{"compound": "Y₂MnO₄(AsO₄)", "space_group": "No. 119", "system": "at 600 kelvin", "method": "r²SCAN+U", "lattice thermal conductivity [W/(m K)]": 5.1, "isotopically pure lattice thermal conductivity [W/(m K)]": 5.1, "lattice thermal conductivity in 100 nm grains [W/(m K)]": 4.1, "lattice thermal diffusivity [mm²/s]": 1.8, "isochoric heat capacity [MJ/(m³ K)]": 2.88, "heat capacity weighted anharmonic linewidth percent of frequency": 3.4}
{"compound": "Ho2O2(CN2)", "space_group": "P-3m1", "system": "at 300 K", "method": "r2SCAN meta-GGA", "lattice thermal conductivity [W/(m K)]": 9.3, "isotopically pure lattice thermal conductivity [W/(m K)]": 9.3, "lattice thermal conductivity in 100 nm grains [W/(m K)]": 6.5, "lattice thermal diffusivity [mm²/s]": 4.2, "isochoric heat capacity [MJ/(m³ K)]": 2.20, "heat capacity weighted anharmonic linewidth percent of frequency": 1.8}
{"compound": "AgCuGaF₆", "space_group": "No. 15", "system": "at 300 kelvin", "method": "r2SCAN meta-GGA", "lattice thermal conductivity [W/(m K)]": 1.2, "isotopically pure lattice thermal conductivity [W/(m K)]": 1.2, "lattice thermal conductivity in 100 nm grains [W/(m K)]": 1.1, "lattice thermal diffusivity [mm²/s]": 0.46, "isochoric heat capacity [MJ/(m³ K)]": 2.61, "heat capacity weighted anharmonic linewidth percent of frequency": 6.1}
{"compound": "orthorhombic BaSi2", "space_group": "Pnma", "system": "at 600 K", "method": "r2SCAN meta-GGA", "lattice thermal conductivity [W/(m K)]": 0.78, "isotopically pure lattice thermal conductivity [W/(m K)]": 0.78, "lattice thermal conductivity in 100 nm grains [W/(m K)]": 0.63, "lattice thermal diffusivity [mm²/s]": 0.57, "isochoric heat capacity [MJ/(m³ K)]": 1.37, "heat capacity weighted anharmonic linewidth percent of frequency": 7.0}
{"compound": "CrSnO4", "space_group": "C2/m", "system": "at 300 K", "method": "r²SCAN+U", "lattice thermal conductivity [W/(m K)]": 28, "isotopically pure lattice thermal conductivity [W/(m K)]": 29, "lattice thermal conductivity in 100 nm grains [W/(m K)]": 16, "lattice thermal diffusivity [mm²/s]": 10, "isochoric heat capacity [MJ/(m³ K)]": 2.79, "heat capacity weighted anharmonic linewidth percent of frequency": 1.2}
{"compound": "chalcopyrite copper gallium ditelluride", "space_group": "No. 122", "system": "at 300 kelvin", "method": "r²SCAN+rVV10", "lattice thermal conductivity (a) [W/(m K)]": 13, "lattice thermal conductivity (b) [W/(m K)]": 13, "lattice thermal conductivity (c) [W/(m K)]": 13, "measured": "thermal conductivity 7.4 W/(m K) (300 K), thermal conductivity 6.7 W/(m K) (300 K, less the electrons' part, lattice part)"}
{"compound": "K3NaTh2O6", "space_group": "C2/c", "system": "at 300 K", "method": "r2SCAN meta-GGA", "lattice thermal conductivity (a) [W/(m K)]": 1.9, "lattice thermal conductivity (b) [W/(m K)]": 1.9, "lattice thermal conductivity (c) [W/(m K)]": 1.4}
{"compound": "Ca₂LaTaN₄", "space_group": "No. 31", "system": "at 600 kelvin", "method": "r2SCAN meta-GGA", "lattice thermal conductivity [W/(m K)]": 4.5, "isotopically pure lattice thermal conductivity [W/(m K)]": 4.6, "lattice thermal conductivity in 100 nm grains [W/(m K)]": 3.2, "lattice thermal diffusivity [mm²/s]": 2.1, "isochoric heat capacity [MJ/(m³ K)]": 2.20, "heat capacity weighted anharmonic linewidth percent of frequency": 3.0}
{"compound": "Sr₆Cr₉O₂S₂₂", "space_group": "No. 148", "system": "at 300 kelvin", "method": "r2SCAN meta-GGA", "remark": "metallic, and in good metals electrons carry most of the heat; the lattice part leaves out scattering by electrons, so may be too high", "lattice thermal conductivity [W/(m K)]": 1.0, "isotopically pure lattice thermal conductivity [W/(m K)]": 1.0, "lattice thermal conductivity in 100 nm grains [W/(m K)]": 0.88, "lattice thermal diffusivity [mm²/s]": 0.58, "isochoric heat capacity [MJ/(m³ K)]": 1.79, "heat capacity weighted anharmonic linewidth percent of frequency": 2.6}
{"compound": "ZrB₁₂ (zirconium dodecaboride)", "space_group": "No. 225", "system": "at 600 kelvin", "method": "r2SCAN meta-GGA", "remark": "metallic, and in good metals electrons carry most of the heat; by r2SCAN, their part is 36 W/(m K) at 300 K; the lattice part leaves out scattering by electrons, so may be too high", "lattice thermal conductivity [W/(m K)]": 7.9, "isotopically pure lattice thermal conductivity [W/(m K)]": 8.3, "lattice thermal conductivity in 100 nm grains [W/(m K)]": 7.1, "lattice thermal diffusivity [mm²/s]": 1.8, "isochoric heat capacity [MJ/(m³ K)]": 4.31, "heat capacity weighted anharmonic linewidth percent of frequency": 4.0}
{"compound": "NdZnSbO", "space_group": "No. 129", "system": "at 600 kelvin", "method": "r2SCAN meta-GGA", "lattice thermal conductivity (a) [W/(m K)]": 2.1, "lattice thermal conductivity (b) [W/(m K)]": 2.1, "lattice thermal conductivity (c) [W/(m K)]": 0.97}
{"compound": "ScAlN₂", "space_group": "No. 26", "system": "at 300 kelvin", "method": "r2SCAN meta-GGA", "lattice thermal conductivity (a) [W/(m K)]": 65, "lattice thermal conductivity (b) [W/(m K)]": 41, "lattice thermal conductivity (c) [W/(m K)]": 59}
{"compound": "InAlRuO₆", "space_group": "No. 163", "system": "at 300 kelvin", "method": "r2SCAN meta-GGA", "remark": "metallic, and in good metals electrons carry most of the heat; the lattice part leaves out scattering by electrons, so may be too high", "lattice thermal conductivity (a) [W/(m K)]": 10, "lattice thermal conductivity (b) [W/(m K)]": 10, "lattice thermal conductivity (c) [W/(m K)]": 8.3}
{"compound": "tetragonal diarsenic pentoxide", "system": "at 300 kelvin", "method": "r2SCAN meta-GGA", "lattice thermal conductivity (a) [W/(m K)]": 3.3, "lattice thermal conductivity (b) [W/(m K)]": 3.3, "lattice thermal conductivity (c) [W/(m K)]": 8.6}
{"compound": "CaMg5Sb4", "space_group": "P-3m1", "system": "at 300 K", "method": "r²SCAN+rVV10", "lattice thermal conductivity [W/(m K)]": 1.8, "isotopically pure lattice thermal conductivity [W/(m K)]": 1.8, "lattice thermal conductivity in 100 nm grains [W/(m K)]": 1.3, "lattice thermal diffusivity [mm²/s]": 1.2, "isochoric heat capacity [MJ/(m³ K)]": 1.45, "heat capacity weighted anharmonic linewidth percent of frequency": 3.8}
{"compound": "LaAgO₂", "space_group": "No. 194", "system": "at 600 kelvin", "method": "r2SCAN meta-GGA", "lattice thermal conductivity (a) [W/(m K)]": 4.2, "lattice thermal conductivity (b) [W/(m K)]": 4.2, "lattice thermal conductivity (c) [W/(m K)]": 5.7}